compound	space group	system	method	atomic volume [Å³ per atom]	measured
Sn3Ge2SiN8	Pm, no. 6	-	PET-OMat-S (machine-learned potential)	14.5	-
Ni3Cu3Sn2	R3m, no. 160	at 3 GPa	DFT (LDA)	12.6	-
SrCdPCl	Pmm2, no. 25	-	RPBE	29.0	-
Li3Co3TeO8	C2/m, no. 12	-	PBE+U	10.5	-
ordered Ta0.5Nb0.5C	P-6m2, no. 187	-	DFT-PBE	13.2	-
ordered Si0.5Ge0.375Sn0.125	Pm, no. 6	(001) in-plane biaxial strain of -1%	PET-OMat-S (machine-learned potential)	23.0	-
zinc-blende GaP	-	-	RPBE	21.4	volume = 20.24 Å³/atom (diffraction)
ZrSi	Cmmm, no. 65	-	rSCAN	18.2	ZrSi (Cmcm): volume = 17.49 Å³/atom (diffraction)